PbZrS₂ [#194], no spin by r2SCAN → volume 24 Å³/atom
Be₄Si₂O₇Cl₂ [#36] by HSE06 → volume 12 Å³/atom
CoPt₂IrO₆ [#74] by r2SCAN+U → volume 11 Å³/atom
YbBe2P2 [P-3m1], no spin by r2SCAN → volume 15 Å³/atom
Mn5O9 [P2/m] by r2SCAN+U → volume 10 Å³/atom
Li2EuNbO2N2 [Fmm2] by r2SCAN → volume 12 Å³/atom
Lu₁₀Mn₁₃C₁₈ [#217] by r2SCAN → volume 12 Å³/atom
Pr₂MgO₄ [#64] by PBEsol → volume 13 Å³/atom
La₂O₂(CO₃) [#44] by r2SCAN → volume 15 Å³/atom
monoclinic TlGaS₂ [#15] by HSEsol → volume 25 Å³/atom
Au₃NbTe₄ [#215] by r2SCAN+rVV10 → volume 30 Å³/atom
Nb₅C₃Te₄ [#164] by PBE → volume 20 Å³/atom
half-Heusler MnPdSb [F-43m] by r2SCAN+rVV10 → volume 20 Å³/atom; vs observed: volume 20.16 Å³/atom (diffraction)
Ni₂TeSe₃ [#4], no spin by r2SCAN → volume 18 Å³/atom
ScPdIn₂ [#63] by r2SCAN → volume 21 Å³/atom
LaPt₂AlGe [#129] by r2SCAN → volume 19 Å³/atom
ThIrGe [Pnma] by r2SCAN → volume 21 Å³/atom
Cu₃SnS₅ [#160] by r2SCAN → volume 19 Å³/atom
Cs₂CrBr₄ [#139] by r2SCAN+U → volume 44 Å³/atom
pyrochlore-type PbTiO₃ by r2SCAN+rVV10 → volume 13 Å³/atom; vs observed: PbTiO3 (P4mm): volume 12.66 Å³/atom (90 K, diffraction)
Rb₂CuAuBr₆ [#139] by r2SCAN+rVV10 → volume 30 Å³/atom
LuFeH₃ [#63] by PBE → volume 9 Å³/atom
Mg₂ZrTiO₆ [#146] by r2SCANh → volume 11 Å³/atom
YCo₃ [#63] by r2SCAN → volume 16 Å³/atom; vs observed: YCo3 (R-3m): volume 14.79 Å³/atom (diffraction)
TlLuHgTe₃ [#63] by r2SCAN+rVV10 → volume 32 Å³/atom
MnCo₂Ru [#216] by r2SCAN → volume 13 Å³/atom
Cs₂Mn₂V₂O₉ [#166] by r2SCAN+U → volume 17 Å³/atom
Ag₃AsO₄ [#218] by r2SCAN → volume 14 Å³/atom; vs observed: volume 14.31 Å³/atom (diffraction)
hP6-WB₂ by r2SCAN → volume 10 Å³/atom; vs observed: WB2 (P6/mmm): volume 8.03 Å³/atom (diffraction)
Tc2As3 [P-1] by r2SCAN → volume 17 Å³/atom; vs observed: volume 16.36 Å³/atom (diffraction)
CaAu₄In [#65] by r2SCAN → volume 21 Å³/atom
NbNi3Zn2As3 [Imm2] by r2SCAN → volume 15 Å³/atom